First-principles data

1. Pt (Fm-3m): CHGNet 0.3.0 (machine-learned potential) volume 16 Å3/atom [expt.: volume 15.08 Å³/atom (diffraction)]
2. InGa2Al2SbAs4 (Cm, no. 8): AM05 (remark: doubtful: the gap is so narrow that the bands may be inverted) electron band mass 0.03 m_0
3. Na3HF2 (C2/m, no. 12), (100) surface plane, 15.1 Å thick film: DFT-PBEsol electron affinity (EA) 0.9 eV
4. Sn2RhVTe6, sheet: DFT-r2SCAN ionisation energy 5.0 eV